[LAK] fluorite-type SnO₂: calculated lowest direct bandgap = 1.972 eV; vs experiment: SnO2 (rutile, P42/mnm): band gap 3.7 eV (0 K)
[RPBE] delafossite AgRhO₂ in R3̄m: calculated lowest direct bandgap = 0.739 eV
[GW (G0W0 from PBE)] h-BN in P63/mmc, -1.6% uniaxial strain along [11-20]: calculated lowest direct bandgap = 5.168 eV; vs experiment: BN (hexagonal (layered), P63/mmc): smallest direct gap 6.42 eV (film, 300 K, photocurrent excitation spectroscopy)
[HSEsol] La₄MgOS₆ in P6₃mc, using the La₄MnOS₆ cell parameters: calculated lowest direct bandgap = 3.864 eV
[optB88-vdW] YSc2InN4 in R-3m, -3.6% uniaxial strain along [0001], other dimensions held: calculated lowest direct bandgap = 1.630 eV
[GLLB-SC] Ta₃VO₁₀ in Pm, biaxial ε_∥ = +1%, (001) plane: calculated lowest direct bandgap = 2.873 eV
[PW91] KBiTe₂ in R3̄m: calculated lowest direct bandgap = 1.259 eV
[HSE06@PBE] Ga₃AlO₆ in R3, (0001) in-plane biaxial strain of +3%, no out-of-plane cell relaxation: calculated lowest direct bandgap = 3.958 eV; vs experiment: Al0.5Ga1.5O3 (alloy, monoclinic beta, C2/m): band gap 5.15 eV (film, XPS energy loss onset)
[HSE06@PBE] InGa₃Se₃S in P3m1, biaxial ε_∥ = +1.2%, (0001) plane: calculated lowest direct bandgap = 1.229 eV
[rVV10] In₄GaAlP₆ in Cm, uniaxial [100] strain of +3%, laterally clamped: calculated lowest direct bandgap = 0.707 eV
[mBJ] GaAlO₃ in Cm, biaxial ε_∥ = -2%, (001) plane: calculated lowest direct bandgap = 5.330 eV; vs experiment: GaAlO3 (alloy, R-3c): band gap 6.45 eV (film, XPS energy-loss onset)
[AM05] GeTiO3 in P4mm: calculated lowest direct bandgap = 2.571 eV